With MS2, we obtain for BaHgS2 [Pmc2_1, no. 26] a computed minimum direct energy gap of 1.42 eV. With RPBE, we obtain for LuAg2 [I4/mmm, no. 139] an atomic volume of 21.5 Å3/atom. With G0W0 from HSE06, we obtain for Tl2TeBr6 [P4/mnc, no. 128] (on the r2SCAN+rVV10 structure) a computed minimum direct energy gap of 3.62 eV. Measurements on it find an optical gap of 2.06 eV (optical). Calculations on InNbO4 [P2/c, no. 13] with vdW-DF3-opt2 yield a polycrystalline shear modulus G of 63.9 GPa, an isotropic Young's modulus of 170 GPa, a ν_iso of 0.333, a C11 of 245 GPa, a C12 of 143 GPa and a C13 of 142 GPa. With r²SCAN, we obtain for Nb5Si3 [I4/mcm, no. 140] a length of lattice vector c of 11.881 Å. In the lab, it shows a = 6.57, c = 11.881 Å (tetragonal). Calculations on nickelphosphide (Ni3P) with PET-OMATPES (a learned potential that was trained on r2SCAN), at its own relaxed structure and not DFT's yield an enthalpy of formation of -0.43 eV atom⁻¹. When it is measured, the formation enthalpy is -200.2 kJ/mol, or -0.5187 eV/atom (298 K, relative to white phosphorus). Calculations on orthorhombic Ru2Si3 with optB86b-vdW yield a cell length a of 11.103 Å, a unit-cell parameter b of 8.985 Å and a length of lattice vector c of 5.556 Å. In the lab, Ru2Si3 (Pbcn) shows a = 10.991, b = 8.905, c = 5.495 Å (diffraction, on the paper's own axes). With GGA-PBEsol, we obtain for B1 LaS (remark: the same as without the splitting, since it is a metal in PBEsol) a highest zone-centre mode frequency (LO/TO splitting included) of 268 cm^-1. With BLYP, we obtain for L21 Ru2HfSn an atomic volume of 17.5 Å3/atom. With vdW-DF3-opt2, we obtain for scheelite SrWO4 [I41/a] an enthalpy of formation of -2.86 eV atom⁻¹. Experimentally, SrWO4 (I41/a) has a formation enthalpy of -398.3 kcal/mol, or -2.879 eV/atom (298 K). With r2SCAN+D3, we obtain for alpha-MnAs [P63/mmc] a spin contribution to the Mn magnetic moment of 3.67 μ_B and a spin contribution to the As magnetic moment of 0.17 μ_B. Measurements on it find an ordered moment of 3.4 μB (NiAs type, for Mn) and an ordered moment of 0.23 μB (NiAs type, for As, magnitude only, polarized neutron diffraction). With OFR2, we obtain for CoP2 [P2_1/c, no. 14] an enthalpy of formation of -0.60 eV atom⁻¹. With r2SCAN+D3, we obtain for α-La2S3 a longitudinal wave velocity vl of 5.02 km s⁻¹, a speed of sound (shear) of 2.72 km s⁻¹ and a θ_Debye of 308 K. When it is measured, the Debye temperature is 317 K (α). Calculations on La2O2Te [I4/mmm, no. 139] with r²SCAN yield a cell length a of 4.131 Å and a length of lattice vector c of 13.159 Å. Measurements on it find a = 4.119, c = 13.085 Å (powder X-ray diffraction). Calculations on inverse spinel NiFe2O4 [Imma, no. 74] with GGA-PBEsol yield a magnetization M of 0.27 μ_B/atom. In experiments on NiFe2O4 (spinel, Fd-3m), the saturation moment per atom is 0.329 μB (low temperature). With r2SCANh, we obtain for rhombohedral TiF3 [R-3c] a magnetization M of 0.25 μ_B/atom. Calculations on LiCa3OsO6 [R-3c, no. 167] with B3LYP yield an atomic volume of 12.5 Å3/atom. Experiment gives it a volume of 12.17 Å³/atom (290 K, diffraction). Calculations on Pb2Nb2O3(SeO3)4 [C2/c, no. 15] with revPBE+D3 (remark: D3 may have made this false) yield an atomic volume of 15.8 Å3/atom. Experimentally, it has a volume of 15.45 Å³/atom (293 K, diffraction). Calculations on K2CrO4 [Pnma] with BEEF-vdW, with its ensemble's spread yield an enthalpy of formation of -2.10 eV atom⁻¹. In experiments on K2CrO4 (Pnma), the formation enthalpy is -1403.7 kJ/mol, or -2.0783 eV/atom (298 K). With MS2, we obtain for B2 NiAl [Pm-3m] a cell length a of 2.862 Å. As measured, NiAl (Pm-3m) has a = 2.887 Å (298 K). With LAK, we obtain for TlTaS3 [Pnma, no. 62] a cell length a of 9.543 Å, a unit-cell parameter b of 3.573 Å and a length of lattice vector c of 14.797 Å. As measured, it has a = 9.228, b = 3.503, c = 14.209 Å (diffraction, on the paper's own axes). With vdW-DF3-opt2, we obtain for K [Im-3m, no. 229] a cell length a of 5.170 Å. As measured, it has a = 5.225 Å. With revPBE, we obtain for orthorhombic CoP a C33 of 310 GPa, a C44 of 110 GPa and a C66 of 110 GPa. Calculations on wadeite-type K2Si4O9 with r²SCAN yield an enthalpy of formation of -2.89 eV atom⁻¹. As measured, K2Si4O9 (phase not stated) has a formation enthalpy of -4315.8 kJ/mol, or -2.982 eV/atom (298 K). With SCAN, we obtain for CrB-type YSi an atomic volume of 21.6 Å3/atom. Calculations on ErCl3 [C2/m, no. 12] with PBE0 yield a cell length a of 6.874 Å, a unit-cell parameter b of 11.906 Å, a length of lattice vector c of 7.269 Å and a unit-cell angle β of 107.82 °. With DFT-LDA, we obtain for fcc Au an atomic volume of 16.6 Å3/atom. Experimentally, it has a volume of 16.88 Å³/atom (293 K, diffraction). With revPBE, we obtain for CsCl-type TmCd a C33 of 74.4 GPa, a C44 of 43.3 GPa and a C66 of 43.3 GPa. With PET-MAD, Reuss's bound at 300 K, on a structure that the potential relaxed and DFT didn't, we obtain for Zr2InC MAX phase [P63/mmc] a bulk modulus K of 107 GPa. In experiments on it, the bulk modulus is 127 GPa (211 MAX phase, hexagonal, powder, high-pressure XRD in DAC). With PBE0, we obtain for FeI2 [P-3m1, no. 164] a computed band gap of 3.67 eV. With HSEsol, we obtain for daubréelite (FeCr2S4) a computed minimum direct energy gap of 1.85 eV. Calculations on Pb4V2O4(Se2O5)(SeO3)4 [Fdd2, no. 43] with rev-vdW-DF2 yield an atomic volume of 15.1 Å3/atom. In experiments on it, the volume is 15.07 Å³/atom (296 K, diffraction).